- PtAuAgIn (P42/mmc): WC cell volume per atom 17.1 A^3/atom
- NbPtZn (P-6m2, #187): DFT-PBEsol cell volume per atom 15.1 A^3/atom
- Sr2Y2AgAuSe6 (Amm2): MACE-MPA-0 (machine-learned potential) cell volume per atom 25.9 A^3/atom
- ZrSnSe4 (C2/m): r2SCAN+rVV10 cell volume per atom 26.2 A^3/atom
- ScTeSe (Cm, #8): DFT (LDA) cell volume per atom 22.9 A^3/atom
- Ru5Ge (P2/m, #10), +1% uniaxial deformation along [010]: DFT-HSE06 cell volume per atom 13.6 A^3/atom
- Hf3BN2 (Immm, #71): PET-OMAD-S (machine-learned potential) cell volume per atom 12.1 A^3/atom
- K3TaSeTe3 (R3m, #160), +0.8% uniaxial deformation along [1-100]: DFT-r2SCAN cell volume per atom 38.0 A^3/atom
- In4NP2As (Pm): GFN1-xTB (tight binding) cell volume per atom 24.3 A^3/atom
- Ca6Se3TeS2 (C2/m, #12): DFT-r2SCAN cell volume per atom 26.2 A^3/atom
- Fe3Si (Fm-3m), -2.4% uniaxial strain along [110]: DFT-r2SCAN cell volume per atom 11.2 A^3/atom; vs observed: unstrained Fe3Si (Fm-3m): volume 11.24 Å³/atom (diffraction)
- SnGe7Si4 (P1), -0.8% biaxial strain in the (001) plane: DFT-r2SCAN cell volume per atom 22.4 A^3/atom
- ordered GeS0.4Se0.4Te0.2 (R3m, #160): DFT-HSE06 cell volume per atom 23.1 A^3/atom
- ordered YSc0.5In0.5N2 (P4/mmm, #123): DFT-HSE06 cell volume per atom 13.3 A^3/atom
- Co4MnFe3 (Im-3m, #229): r2SCAN+rVV10 cell volume per atom 11.4 A^3/atom
- Ca4Au4AsP3 (Fmm2): DFT-r2SCAN cell volume per atom 21.4 A^3/atom